DFT results

Q: What does r2SCAN give for MoP2 [Cmc21]?
A: The magnetization M is 0.0 μB/atom.

Q: What does r2SCAN+rVV10 give for HgCdTe2 [R3m]?
A: The K0 is 43 GPa.

Q: What does r2SCAN+U give for potassium manganese phosphate [P-1, #2]?
A: The K0 is 33 GPa.

Q: What does DD-r2SCANH with spin-orbit coupling give for wurtzite-derived cadmium germanium nitride?
A: The calculated E_gap is 2.6 eV.

Q: What does a study of an altermagnet's splitting in HSE06 (with r2SCAN+U's k-mesh correction) give for MgVF5 [C2/c, #15] (remark: from a coarse k-mesh)?
A: The HSE06 mean altermagnetic band splitting is 0.012 eV.

Task: estimate the r2SCAN result for CrB-type niobium monoboride [Cmcm, #63].
Answer: density 7.54 g/cm^3, E_compound − E_competing phases -49 meV atom⁻¹, E_coh per atom 7.16 eV per atom and Fermi-level density of states 0.23 per eV per atom
As measured, it has a density of 7.5 g/cm³.

Task: estimate the r2SCAN+rVV10 result for In2SnTe [I-42d, #122].
Answer: volume 36 A^3/atom

Task: estimate the the relaxation of a second structure type (r2SCAN) result for NiRhAs [P4/nmm, #129].
Answer: ΔEg^DFT (initial phase → half-Heusler) 0.00 eV and volume change on transformation to the half-Heusler structure 2.0 %

Q: What does r2SCAN give for Rb2SiS3 [C2/m, #12]?
A: The volume is 30 A^3/atom.
Measurements on Rb2SiS3 (C2/m) find a volume of 29.48 Å³/atom (296 K, diffraction).

Q: What does r2SCAN give for Mg2Ge [P63/mmc]?
A: The magnetization M is 0.0 μB/atom.

Q: What does r2SCAN+rVV10 give for a CaMg3(CO3)4(31-42) slab [R32, #155]?
A: The specific surface energy is 1.0 J m-2.

Task: estimate the HSE06 result for RuIn3 [P42/mnm, #136].
Answer: calculated minimum direct band gap 1.08 eV and calculated Eg^SOC 0.56 eV